Compound  Symmetry  Case  lab value  Theory  K_0 [GPa]
HoScO2Br2  Amm2  -  -  r2SCAN+rVV10  43
rubidium tetratitanate (Rb₂Ti₄O₉)  C2/m  -  -  r2SCAN+rVV10  82
BaAg2Te2  Pnma  -  -  r2SCAN+rVV10  46
Cu1 In1 La2 S2 Se3  Cmc2₁  -  -  r2SCAN+rVV10  79
sodium thioantimonate (Na₃SbS₄)  I-42m  -  -  PBE  22
H1 Sb2 Zr4  I4mm  -  -  r2SCAN  118
ScNiSi  Pnma  -  -  r2SCAN  143
lithium digermanate (Li₂Ge₂O₅)  Ccc2  -  -  r2SCAN+rVV10  72
trimanganese silicide (Mn₃Si)  Pm-3n  -  -  PBE  198
Cl4 Cs2 Fe1  Pnma  -  -  r2SCAN+rVV10  16
Ba2 In1 Tl1  Fm-3m  -  -  r2SCAN  25
BaAl2GeSi  P4/mmm  no spin  -  r2SCAN  51
rock-salt ytterbium monoxide  -  -  bulk modulus = 130 GPa (give or take 10, by x-ray diffraction under pressure)  r2SCAN  132
Cl1 Eu1 P1 Yb1  R-3m  -  -  r2SCAN  38
Al1 Ca1 O5 Ta1  C2/c  -  -  r2SCAN  121
Al1 Lu1 Si1  Cmcm  -  -  r2SCAN  99
RuPdPt7Pb  I4/mmm  -  -  r2SCAN  226
GdPt2Si2  P4/nmm  -  -  r2SCAN  165
Lu1 Os2 W1  Pm-3m  -  -  r2SCAN  225
C5 Ti3 W2  R-3m  NM calculation  -  r2SCAN  319
sodium bichromate (Na₂Cr₂O₇)  C2/m  -  -  r2SCAN  33
YOI  P4/nmm  -  -  r2SCAN  27
As2 Rh4 Sn1 Sr1  P4/mmm  NM calculation  -  r2SCAN  102
F8 Sn1 Ti1  Cmmm  -  -  r2SCAN+rVV10  63